crystal  symmetry  system  method  remark  volume [Å³/atom]  expt.
Ir<sub>4</sub>ZnGa<sub>3</sub>  P4/mmm, #123  -  DFT (PBEsol)  -  13.6  -
Ba<sub>4</sub>Sn<sub>3</sub>O<sub>10</sub>  I4/mmm, #139  -  DFT (PBEsol)  -  14.9  -
Ni3FePt4  P4/mmm  -  PET-OMat-S (machine-learned potential)  -  13.5  -
Pt<sub>2</sub>Ni<sub>2</sub>GeSi  P4mm, #99  -  hybrid DFT (HSE06)  -  13.0  -
vacancy-ordered double perovskite Cs2TeBr6  Fm-3m  -  PET-MAD-S 1.6 (machine-learned potential)  -  37.5  volume = 35.71 Å³/atom (diffraction)
MoCo  R-3m, #166  -  WC  not the ground state  13.0  -
Ti<sub>4</sub>CuNi  P4/mmm, #123  at 2 GPa  DFT (r2SCAN)  -  14.6  -
CdHfN<sub>2</sub>  I4<sub>1</sub>/amd, #141  -  mBEEF  -  12.6  -
SbO<sub>2</sub>IF<sub>8</sub>  P2<sub>1</sub>/c, #14  -  r2SCAN+D3(BJ)-ATM  -  13.8  volume = 14.60 Å³/atom (diffraction)
Ca<sub>2</sub>SnO<sub>4</sub>  Pbam, #55  biaxial ε<sub>∥</sub> = -1.5%, (010) plane  PBEsol+D3(BJ)  -  12.6  unstrained Ca2SnO4 (Pbam): volume = 13.02 Å³/atom (diffraction)
In<sub>2</sub>PbCl<sub>2</sub>Br<sub>2</sub>  C2/m, #12  biaxial ε<sub>∥</sub> = -1.2%, (001) plane  rVV10  -  33.4  -
Hf<sub>4</sub>AlC<sub>2</sub>Se  P-6m2, #187  biaxial ε<sub>∥</sub> = +1.5%, (0001) plane  SG4  -  16.2  -
F  Fmmm, #69  at 6 GPa  DFT-LDA  -  9.4  -
TiNb<sub>6</sub>In  Amm2, #38  at 4.5 GPa  SevenNet-0 (machine-learned potential)  -  18.1  -
BaV<sub>4</sub>O<sub>6</sub>  P4/mmm, #123  -  DFT (PBEsol)  -  10.7  -
Y<sub>3</sub>ZnGa<sub>2</sub>  I4/mmm, #139  ordering with I4/mmm symmetry, 67% of pairs unlike  DFT (r2SCAN)  -  22.6  -